First-principles data

a ZnCu4(110) slab [I4/m] (slab thickness = 4.1 Å) was studied in revPBE, where its density of states within about 0.2 eV of the Fermi level equals 0.302 states/eV per atom.

In2NSb [R3m] was studied in DFT-PBEsol, where its density of states within about 0.2 eV of the Fermi level equals 0.356 states/eV per atom and its mean Fermi velocity equals 5.178 10⁵ m/s.

Within DFT (r2SCAN), a GaSbP6(11-20) slab [R3m] (slab thickness = 7.3 Å) is found to have a calculated smallest direct gap of 0.718 eV.

Within DFT-PBE, the (001) surface of NiCu2 [I4/mmm] (5.3 Å film) is found to have a work function of 4.7 eV.

Within DFT (LDA), a freestanding sheet of PtS2 [P-3m1] (number of layers: 3) is found to have a calculated band gap of 0.5 eV. When PtS2 (1T layered, P-3m1) is measured, the band gap is 1.03 eV (few layers, film, 3.8 nm, 77 K, STS).

Within DFT-PBE, a Ti5ZrN6(100) slab [C2/m] (slab thickness = 6.5 Å) is found to have a surface energy of 1.5 J/m2.

Within DFT-PBE, Sn2ZnNi [P-3m1] is found to have a volume of 20 Å³/atom.

a TiSi(010) slab [Cmmm] (slab thickness = 10.5 Å) was studied in PW91 (remark: doubtful: it includes the strain energy of another functional's geometry), where its surface energy equals 1.1 J/m2.

Pb substituting for In (site 2 of 2) in In2Ga3Sb5 [Cm] (1 in 6) was studied in DFT (r2SCAN), where its lattice constant a equals 7.784 Å, its lattice constant b equals 4.493 Å, its lattice constant c equals 18.42 Å, its mean distance from the doped site to its 4 nearest neighbours equals 2.917 Å and its change in volume per atom equals 1.341 %.

Ag3NaI4 [P-43m] was studied in PET-OMAD-S (machine-learned potential), where its volume equals 36 Å³/atom.

a SnGeO4(100) slab [Cmmm] (slab thickness = 12.9 Å) was studied in SevenNet-0 (machine-learned potential), where its surface energy equals 0.9 J/m2.

Within LDA (VWN), Sn2GeSe6 [C2/m] (remark: doubtful: the gap is so narrow that the bands may be crossed or inverted) is found to have a calculated smallest direct gap of 0.153 eV.